First-principles data

r2SCAN+U predicts that F4MnNi [I41md] has a compression modulus of 109 GPa.
r2SCAN+U+rVV10 predicts that Fe3TeI4 [P213] has a compression modulus of 17 GPa.
r2SCAN gives Hf2Pd [I4/mmm] (without spin polarization) a compression modulus of 144 GPa.
r2SCAN gives NaMgHf3N5 [Cm] a compression modulus of 189 GPa.
r2SCAN+rVV10 predicts that InSbSn3 [R3m] has a compression modulus of 45 GPa.
r2SCAN gives O4RuZr [P21212] a compression modulus of 223 GPa.
r2SCAN+rVV10 predicts that CdNa2Te2 [Ibam] has a compression modulus of 22 GPa.
r2SCAN gives Fe2Rh3Si [C2/m] a compression modulus of 231 GPa.
r2SCAN gives AlF7Se [P1] a compression modulus of 16 GPa.
r2SCAN predicts that Be8Ni4Sc [I4/mmm] has a compression modulus of 143 GPa.
r2SCAN+U+rVV10 predicts that NiH6C4O6 [P21/c] has a compression modulus of 16 GPa.
r2SCAN gives B4C3Ti3W2 [P-6m2] a compression modulus of 295 GPa.
r2SCAN gives Fe3In5O12 [P-6m2] a compression modulus of 181 GPa.
PBEsol gives Mg3Be13N11 [P63/mmc] a compression modulus of 200 GPa.
r2SCAN+U gives Ba2CuO6Sb [Fm-3m] a compression modulus of 133 GPa.
r2SCAN+U gives BaV6O16 [Cm] a compression modulus of 29 GPa.
r2SCAN+U gives FeMoO3 [P63/mmc] a compression modulus of 200 GPa.
r2SCAN gives B6CeFeMn [Pbam] a compression modulus of 187 GPa.
r2SCAN predicts that NbO4Zr [C2/c] has a compression modulus of 208 GPa.
r2SCAN predicts that LuMnO3 [Pnma] has a compression modulus of 182 GPa.
r2SCAN predicts that Fe2Ru4AlGe [R-3m] has a compression modulus of 241 GPa.
r2SCAN gives K2Nb3O11Sb [P-1] a compression modulus of 172 GPa.
r2SCAN predicts that B4GaMo2Nb [Pmmm] has a compression modulus of 266 GPa.
Measurements on ScBO3 (R-3c) find a bulk modulus of 166 GPa (synchrotron powder XRD in a diamond anvil cell at room temperature). r2SCAN predicts that scandium borate [Cmcm] has a compression modulus of 153 GPa.
r2SCAN+rVV10 gives OSeZr [P4/nmm] a compression modulus of 156 GPa.
PBEsol predicts that FeSiW [F-43m] has a compression modulus of 251 GPa.
r2SCAN+U gives O5SrV2 [P212121] a compression modulus of 73 GPa.
r2SCAN gives B12Co2Ti5 [Immm] a compression modulus of 271 GPa.
r2SCAN+U predicts that Ca4V3O7 [R-3] has a compression modulus of 142 GPa.
r2SCAN gives GaMnY [P4/nmm] a compression modulus of 72 GPa.
r2SCAN+rVV10 gives phosphorus pentasulfide [R3c] a compression modulus of 8 GPa.
Measurements on CaO (Fm-3m) find a bulk modulus of 110 GPa (rocksalt (B1), approximate value). r2SCAN gives quicklime a compression modulus of 117 GPa.